Computed values

1. Sr7Mn6O19 (C2/m): r2SCAN meta-GGA calculated E_gap 2.40 eV
2. iron rhodium oxide (FeRh3O8) (Immm): r2SCAN meta-GGA calculated E_gap 0.00 eV
3. Bi4O4Se3 (P4/mmm): r2SCAN+rVV10 calculated E_gap 0.38 eV
4. cesium tantalum tungsten oxide (CsTaWO6) (Imma): DD-r2SCANH with spin-orbit coupling calculated E_gap 4.74 eV [expt.: CsTaWO6 (defect pyrochlore, Fd-3m): optical gap = 3.8 eV (powder, undoped)]
5. ordered MgTe0.25Se0.75 (R3m): HSE06 hybrid DFT calculated E_gap 2.46 eV
6. barium scandium oxide (BaSc2O4) (C2/c): HSE06 hybrid DFT calculated E_gap 5.60 eV
7. Ga4SnSb2Te (I-42m): r2SCAN meta-GGA calculated E_gap 0.33 eV
8. SrLaCl5 (C2/c): HSE06 hybrid DFT calculated E_gap 5.59 eV
9. titanium molybdenum boride (TiMo3B4) (Amm2): r2SCAN meta-GGA calculated E_gap 0.00 eV
10. cubic SrTiO3 (Pm-3m): DD-RSH-CAM with spin-orbit coupling calculated E_gap 4.24 eV [expt.: band gap = 3.2 eV (298 K)]
11. Pd-Cu-Sn compound Pd12Cu6Sn (R-3): r2SCAN meta-GGA calculated E_gap 0.00 eV
12. CaTiTeO6 (P312): r2SCANh calculated E_gap 4.07 eV
13. alpha-PbO (P4/nmm): HSE06 hybrid DFT calculated E_gap 1.96 eV [expt.: band gap = 1.9 eV (litharge (α, tetragonal))]
14. NdTaO4 (P2/c): r2SCAN meta-GGA (remark: 4f levels left out) calculated E_gap 4.48 eV
15. N2O4 (Im-3): r2SCAN+rVV10 calculated E_gap 3.29 eV
16. Ca5Bi3O (I4/mcm): r2SCAN+rVV10 calculated E_gap 0.00 eV
17. calcium yttrium oxide (CaY2O4) (Fd-3m): HSE06 hybrid DFT calculated E_gap 5.85 eV
18. strontium titanium tin oxide (Sr16TiSn15O48) (I4/m): G0W0 with spin-orbit coupling calculated E_gap 4.31 eV
19. Zn2InPN4 (Pmn21): HSE06 with spin-orbit coupling calculated E_gap 2.86 eV
20. C6O3N6 (P63/m): HSE06 hybrid DFT calculated E_gap 5.16 eV
21. barium chromium niobium oxide (Ba2CrNbO6) (P63/mmc): HSE06 hybrid DFT calculated E_gap 3.19 eV
22. LiTi16Nb8Ge16 (P4/m), no spin: r2SCAN meta-GGA calculated E_gap 0.00 eV
23. calcium scandium sulfide (CaSc2S4) (Pnma): r2SCAN meta-GGA calculated E_gap 1.65 eV
24. SrCaLaBiO6 (Pc): HSE06 hybrid DFT calculated E_gap 3.93 eV
25. spinel Y2CdSe4: G0W0 with spin-orbit coupling calculated E_gap 1.89 eV
26. Al2TeSe2 (I41md): HSE06 hybrid DFT calculated E_gap 3.29 eV
27. Si(CN2)2 (Pn-3m): GW (G₀W₀@r2SCAN) calculated E_gap 6.99 eV
28. Ca16GaGe15O48 (P-1): r2SCANh calculated E_gap 0.00 eV
29. lithium magnesium nitride (LiMgN) (Pnma): HSE06 hybrid DFT calculated E_gap 3.49 eV [expt.: LiMgN (alloy, Fm-3m): band gap = 3.2 eV (photoacoustic spectroscopy)]
30. PbSbO2I (I4mm): HSE06+D3 calculated E_gap 2.23 eV [expt.: PbSbO2I (alloy, I4/mmm): band gap = 2.48 eV (UV/Vis diffuse reflectance)]
31. barium nickel uranium oxide (Ba2NiUO6) (Fm-3m): r2SCAN+U calculated E_gap 1.65 eV
32. ScWO4 (Cmmm): r2SCAN+U calculated E_gap 1.80 eV